At the PBEsol level, a neutral H interstitial in Ge2SiN4 (Cc) (28-atom cell) shows a computed largest energy gap near the Fermi level of 2.364 eV and a computed energy gap between occupied and unoccupied states of 0.000 eV.
When In0.5Ga1.5O3 (alloy) is measured, the band gap is 4.55 eV (PLD film). At the r2SCAN level, the point defect N_O (site 6 of 6) in ordered In₀.₅Ga₁.₅O₃ (Cm) (1 in 18) shows a computed largest energy gap near the Fermi level of 2.228 eV and a computed energy gap between occupied and unoccupied states of 2.228 eV.
According to HSE03, the point defect Sb_Te in a sheet of Se1 Te2 Y2 (1 in 14) has a computed largest energy gap near the Fermi level of 0.437 eV and a computed energy gap between occupied and unoccupied states of 0.254 eV.
In the lab, Si3N4 (amorphous) shows a band gap of 5.0 eV (approximate value). According to HSE06@PBE, willemite-II silicon nitride has a computed largest energy gap near the Fermi level of 5.492 eV and a computed energy gap between occupied and unoccupied states of 5.492 eV.
According to HSEsol, the point defect Ce_Y in Al1 In2 O6 Y1 (R3) (25% Ce) has a computed largest energy gap near the Fermi level of 3.016 eV, a computed energy gap between occupied and unoccupied states of 0.798 eV, a total spin moment per cell of 1 μ_B and a maximum atom-resolved spin moment of 0.908 μ_B.
According to PBE0@PBE, Ga substituting for Al in CdInAlO4 (R3m) (1 in 4) has a computed largest energy gap near the Fermi level of 3.090 eV and a computed energy gap between occupied and unoccupied states of 3.090 eV.
At the PBE level, the neutral point defect V_O (site 1 of 4) in ordered Ge₀.₇₅Si₀.₂₅O₂ (C2) (24-atom cell) shows a computed largest energy gap near the Fermi level of 3.668 eV and a computed energy gap between occupied and unoccupied states of 3.668 eV.
At the PBE level, ordered Mg₀.₇₅Zn₀.₂₅O (R3̄m) shows a computed largest energy gap near the Fermi level of 3.115 eV and a computed energy gap between occupied and unoccupied states of 3.115 eV.
According to HSE06, the neutral point defect Zr_Hf (4-fold site) in Hf2 O8 Ti1 Zr1 (I4̄) (24-atom cell) has a computed largest energy gap near the Fermi level of 5.119 eV and a computed energy gap between occupied and unoccupied states of 5.119 eV.
According to HSE06, a neutral Sc-on-Al antisite in Sc2AlN3 (P-3m1) (24-atom cell) has a computed largest energy gap near the Fermi level of 1.169 eV and a computed energy gap between occupied and unoccupied states of 1.169 eV.
As measured, In0.5Ga0.5P (phase not stated) has a band gap of 1.83 eV (p-type). At the MS2 level, the neutral point defect V_Ga in CuAu-ordered In₀.₅Ga₀.₅P (32-atom cell) shows a computed largest energy gap near the Fermi level of 1.290 eV and a computed energy gap between occupied and unoccupied states of 0.000 eV.
According to PBE, a neutral N interstitial in Ge5SiN8 (I-4) (28-atom cell) (remark: doubtful) has a computed largest energy gap near the Fermi level of 0.535 eV.
According to PBE, As3 B1 Ga2 (Cm) has a computed largest energy gap near the Fermi level of 0.498 eV and a computed energy gap between occupied and unoccupied states of 0.498 eV.
As measured, MgO (Fm-3m) has a band gap of 7.8 eV (rock-salt, approximate). At the r2SCAN level, MgO (Fm-3m) shows a computed largest energy gap near the Fermi level of 5.684 eV and a computed energy gap between occupied and unoccupied states of 5.684 eV.
According to HSE06, the neutral point defect V_As in ordered AlAs₀.₅P₀.₅ (P4̄m2) (32-atom cell) has a computed largest energy gap near the Fermi level of 0.442 eV, a computed energy gap between occupied and unoccupied states of 0.315 eV, a total spin moment per cell of 0.999 μ_B and a maximum atom-resolved spin moment of 0.042 μ_B.
In the lab, undoped SiC (6H, P63mc) shows a band gap of 3.0 eV (300 K). At the HSE06 level, N substituting for C (site 2 of 3) in 6H-SiC (P63mc) (1 in 24) shows a computed largest energy gap near the Fermi level of 2.085 eV and a computed energy gap between occupied and unoccupied states of 0.000 eV.
Experiment gives InP (F-43m) a band gap of 1.34 eV (298 K). At the HSE06@PBE level, ZB indium phosphide shows a computed largest energy gap near the Fermi level of 1.468 eV and a computed energy gap between occupied and unoccupied states of 1.468 eV.
At the HSE06@PBE level, ordered W₀.₅Mo₀.₅Te₂ (P6̄m2) shows a computed largest energy gap near the Fermi level of 1.153 eV and a computed energy gap between occupied and unoccupied states of 1.153 eV.
At the HSE06 level, C substituting for N (next to 1 Ga, 2 Mg and 1 Sn) in MgScGaSnN4 (Pm) (under +3.6% of biaxial strain in the (100) plane (on the ordered crystal's own axes), 1 in 16) shows a computed largest energy gap near the Fermi level of 1.659 eV, a computed energy gap between occupied and unoccupied states of 1.659 eV, a total spin moment per cell of 1 μ_B and a maximum atom-resolved spin moment of 0.444 μ_B.
According to LDA, Ge1 N4 Si2 (Pm) has a computed largest energy gap near the Fermi level of 3.719 eV and a computed energy gap between occupied and unoccupied states of 3.719 eV.
Experiment gives undoped HgS (hexagonal, P3121) a band gap of 2.0 eV (300 K). According to r2SCAN, the point defect Al_Hg in alpha-mercury sulfide (8.33% Al) has a computed largest energy gap near the Fermi level of 0.377 eV and a computed energy gap between occupied and unoccupied states of 0.000 eV.
Experimentally, undoped MgTa2O6 (P42/mnm) has a band gap of 4.28 eV (absorption edge in optical transmission). According to PBEsol, the point defect Nb_Ta in trirutile magnesium tantalate (1 in 8) has a computed largest energy gap near the Fermi level of 2.738 eV and a computed energy gap between occupied and unoccupied states of 2.738 eV.
At the HSE06 level, the neutral point defect In_Sc in In2 N5 Sc2 Y1 (C2/m) (30-atom cell) shows a computed largest energy gap near the Fermi level of 2.958 eV and a computed energy gap between occupied and unoccupied states of 2.958 eV.
At the TPSS level, the neutral point defect Liᵢ in octalithium plumbate (Li₈PbO₆) (R3̄) (30-atom cell) shows a computed largest energy gap near the Fermi level of 2.453 eV and a computed energy gap between occupied and unoccupied states of 0.000 eV.
At the GFN1-xTB (tight binding) level, the point defect As_Ge (site 3 of 4) in Ge1 Si2 (Cm) (1 in 12) shows a computed largest energy gap near the Fermi level of 0.405 eV and a computed energy gap between occupied and unoccupied states of 0.000 eV.
At the RPBE level, Cu2 In1 O4 Sc1 (P3̄m1) shows a computed largest energy gap near the Fermi level of 0.933 eV and a computed energy gap between occupied and unoccupied states of 0.933 eV.
In the lab, undoped NaYbS2 (R-3m) shows a band gap of 2.7 eV (optical absorption). According to r2SCAN, a neutral H interstitial in NaYbS2 (R-3m) (28-atom cell) (remark: 4f levels left out; 4f moments left out) has a computed largest energy gap near the Fermi level of 1.170 eV and a computed energy gap between occupied and unoccupied states of 0.925 eV.
At the LAK level, the neutral point defect Geᵢ in Ge1 O8 Si1 Sn2 (C2) (24-atom cell) shows a computed largest energy gap near the Fermi level of 1.923 eV and a computed energy gap between occupied and unoccupied states of 1.923 eV.
At the rev-vdW-DF2 level, Mo1 Se1 Te3 W1 (P3m1) shows a computed largest energy gap near the Fermi level of 0.623 eV and a computed energy gap between occupied and unoccupied states of 0.623 eV.
As measured, ZnS (F-43m) has a band gap of 3.8 eV (sphalerite, p-type). At the HSE06@PBE level, sphalerite (zinc sulfide) shows a computed largest energy gap near the Fermi level of 3.409 eV and a computed energy gap between occupied and unoccupied states of 3.409 eV.
According to PBE, the neutral point defect V_Ge (site 3 of 3) in Ge3 Se1 Sn1 Te3 (P1) (under -1% of biaxial strain in the (001) plane (on the ordered crystal's own axes), 32-atom cell) has a computed largest energy gap near the Fermi level of 0.238 eV and a computed energy gap between occupied and unoccupied states of 0.000 eV.
At the mBJ level, a vanadium substitutional on Ti (site 1 of 2) in Hf1 S8 Ti2 Zr1 (P2/m) (1 in 4) shows a computed largest energy gap near the Fermi level of 0.448 eV and a computed energy gap between occupied and unoccupied states of 0.448 eV.